DFT results

| Formula | Space group | Case | Method | Result | observed |
|---|---|---|---|---|---|
| SrMgZn2Ga | No. 44 | - | WC | D(E) averaged from about 0.2 eV below to about 0.2 eV above EF 0.533 states/eV per atom | - |
| MgPb4TeS3Se | No. 8 | - | DFT (r2SCAN) | ΔHf -0.77 eV per atom | - |
| VAu5 | No. 10 | (001)-plane biaxial strain: +1.5% | DFT (r2SCAN) | a-axis lattice constant 4.239 Å; cell parameter along the b axis 4.096 Å; c-axis length 6.355 Å; D_calc 16.52 g cm⁻³; ⟨dNN⟩ 2.832 Å; shortest V nearest-neighbour distance 2.832 Å | - |
| BaMgNa2V2O8 | P-3 | - | r²SCAN+D3(BJ)-ATM | calculated minimum vertical band gap 4.377 eV | - |
| GaPTe3Se | No. 1 | - | DFT-PBEsol | highest Γ-point phonon frequency of the simulation cell 387.4 cm^-1 | - |
| TiHf3Mo2C3 | No. 156 | at the lattice parameters of TiNb3Mo2C3 | DFT (LDA) | D(E) averaged from about 0.2 eV below to about 0.2 eV above EF 0.971 states/eV per atom | - |
| Hf8CoRhZn2 | No. 139 | - | GAM | average volume per atom 19.3 A^3/atom | - |
| La6LuScO2 | No. 225 | - | DFT-PBEsol | bulk elastic modulus 61 GPa | - |
| rutile RuO2 | - | (110)-plane biaxial strain: +2% | r²SCAN+SOC | D(E) averaged from about 0.2 eV below to about 0.2 eV above EF 0.512 states/eV per atom; E_strain 17.06 meV/atom; average in-plane stress (tensile positive) 12.67 GPa | - |
| TiVB4 | No. 191 | superlattice with 2/2 periodicity | DFT (r2SCAN) | average volume per atom 8.1 A^3/atom | - |
| SrEuAu2P2 | No. 44 | - | DFT-PBEsol | ΔHf -0.97 eV per atom | - |
| Zr4CN3 | P2/m | - | DFT (r2SCAN) | ΔHf -1.65 eV per atom | - |
| Sc2CrN3 | C2/m | - | DFT-PBEsol | Voigt–Reuss–Hill shear modulus 169.5 GPa; E_Hill 404.6 GPa; maximum local spin moment 2.284 Bohr magnetons; ν (Hill average) 0.194; polycrystalline longitudinal sound velocity 9.475 km/s; transverse acoustic velocity vT in polycrystalline form 5.839 km/s | - |
| Nb3Al5 | Cmmm | - | GAM | ΔHf -0.33 eV per atom | - |
| TaNi2Ga | No. 225 | - | WC | average volume per atom 13.0 A^3/atom | volume 13.05 Å³/atom (diffraction) |
| V4Au | I4/m | - | DFT-PBEsol | elastic stiffness coefficient c33 277.1 GPa; elastic stiffness coefficient c44 69.19 GPa; ν (Hill average) 0.344; polycrystalline longitudinal sound velocity 5.497 km/s; transverse acoustic velocity vT in polycrystalline form 2.681 km/s; Debye temperature derived from elastic moduli 375.1 K | - |
| Zr3Rh | No. 223 | - | r²SCAN+SOC | average volume per atom 19.9 A^3/atom | - |
| ε-Au3In | - | at 3 gigapascals | DFT (r2SCAN) | average volume per atom 18.0 A^3/atom | Au3In (Pmmn) at ambient pressure: volume 17.98 Å³/atom (diffraction) |
| TiCd2Sn | No. 123 | - | DFT (r2SCAN) | D_calc 8.114 g cm⁻³; ⟨dNN⟩ 2.976 Å; a-axis lattice constant 4.209 Å; c-axis length 4.522 Å; Cd-site bond length averaged over the 12 nearest neighbours 3.051 Å | - |
| IrRhPt10 | No. 139 | at 1.5 gigapascals | SG4 | D(E) averaged from about 0.4 eV below to about 0.4 eV above EF 1.450 states/eV per atom | - |
| RhPtAl2 | No. 225 | - | mBEEF | ΔHf -1.19 eV per atom | - |
| hexagonal WN | No. 187 | (10-10)-plane biaxial strain: +2% | SevenNet-0 (machine-learned potential) | average volume per atom 10.6 A^3/atom | unstrained WN (P-6m2): volume 10.23 Å³/atom (diffraction) |
| Cs2KMoI6 | No. 225 | - | MACE-MPA-0 (machine-learned potential) | ΔHf -1.13 eV per atom | - |
| LaLu2Ag | No. 99 | - | PET-OMat-S (machine-learned potential) | highest Γ-point phonon frequency of the simulation cell 106.6 cm^-1 | - |